First-principles data

AuCuSn2 (P-3m1), -1.5% biaxial strain in the (10-10) plane
functional: revPBE+D3(BJ)
cell volume per atom: 20.1 A^3/atom

ordered Mg0.125Hg0.25Zn0.625Te (P3m1, No. 156)
functional: PET-MAD-S 1.6 (machine-learned potential)
cell volume per atom: 30.8 A^3/atom

Li2PbO2 (P212121)
functional: r2SCAN meta-GGA
cell volume per atom: 13.4 A^3/atom

Ti2NbVO8 (Immm), -2.4% biaxial strain in the (010) plane
functional: GGA-PBEsol
cell volume per atom: 10.2 A^3/atom

ordered MoS0.5Se1.5 (P3m1, No. 156), (0001) plane strained biaxially by +0.75%
functional: PBE+D3(BJ)
cell volume per atom: 19.3 A^3/atom

zinc-blende CdSe (F-43m)
functional: GGA-PBEsol
cell volume per atom: 28.2 A^3/atom
experimental value: CdSe (P63mc): volume 28.05 Å³/atom (diffraction)

ordered Sn0.375Si0.125Ge0.5 (P3m1, No. 156), (11-20) plane strained biaxially by -1%
functional: GGA-PBE
cell volume per atom: 27.6 A^3/atom

L12 Ni3Fe (Pm-3m)
functional: BLYP
cell volume per atom: 11.6 A^3/atom
experimental value: volume 11.14 Å³/atom (diffraction)

FeCoF4 (Cmmm, No. 65), uniaxial [010] strain of -2.4%
functional: vdW-DF-C09
cell volume per atom: 11.5 A^3/atom

Pb2ZrSnO6 (Pmm2, No. 25)
functional: SevenNet-0 (machine-learned potential)
cell volume per atom: 14.7 A^3/atom

Ta5VN6 (P-6), +1% uniaxial strain along [1-100]
functional: PET-MAD-S 1.6 (machine-learned potential)
cell volume per atom: 11.2 A^3/atom

GeSi5N8 (Pm), +1% uniaxial strain along [010]
functional: PET-OMat-S (machine-learned potential)
cell volume per atom: 11.0 A^3/atom

ordered Ge0.75Si0.25O2 (C2, No. 5)
functional: GGA-PBE
cell volume per atom: 15.6 A^3/atom

gamma-tungstia, (001) plane strained biaxially by +2%
functional: CHGNet 0.3.0 (machine-learned potential)
remark: doubtful
cell volume per atom: 14.9 A^3/atom
experimental value: unstrained WO3 (P21/c): volume 13.22 Å³/atom (diffraction)

ordered Si0.5Sn0.5 (Cm, No. 8), (001) plane strained biaxially by -1%
functional: GFN1-xTB (tight binding)
cell volume per atom: 26.7 A^3/atom

W (Im-3m), -1% biaxial strain in the (001) plane
functional: GGA-PBE
cell volume per atom: 15.8 A^3/atom
experimental value: unstrained W (Im-3m): volume 15.85 Å³/atom (diffraction)

B2AsSb (P3m1, No. 156), (0001) plane strained biaxially by -0.8%
functional: PET-OMAD-S (machine-learned potential)
cell volume per atom: 15.5 A^3/atom

Co2Cu3 (R-3m, No. 166)
functional: PET-OMat-S (machine-learned potential)
cell volume per atom: 11.4 A^3/atom

ordered Ba0.5Ca0.5NbO3 (P4/mmm, No. 123), uniaxial [100] strain of +0.75%
functional: PET-MAD-S 1.6 (machine-learned potential)
cell volume per atom: 13.3 A^3/atom

SnSi3 (P3m1)
functional: LAK
cell volume per atom: 24.2 A^3/atom

Mn3Co2Ni7 (P2/m, No. 10), (001) plane strained biaxially by -0.8%
functional: MEAM (force field)
cell volume per atom: 11.2 A^3/atom

Ag5CuSn2 (Pmm2, No. 25), (100) plane strained biaxially by -3%
functional: GGA-PBEsol
cell volume per atom: 17.1 A^3/atom

ordered Ge1.5Si1.5N4 (P-6, No. 174), (0001) plane strained biaxially by +0.5%
functional: optB88-vdW
cell volume per atom: 11.7 A^3/atom

Hf4WSi5 (R-3m, No. 166), at 6 GPa
functional: r2SCAN meta-GGA
cell volume per atom: 17.6 A^3/atom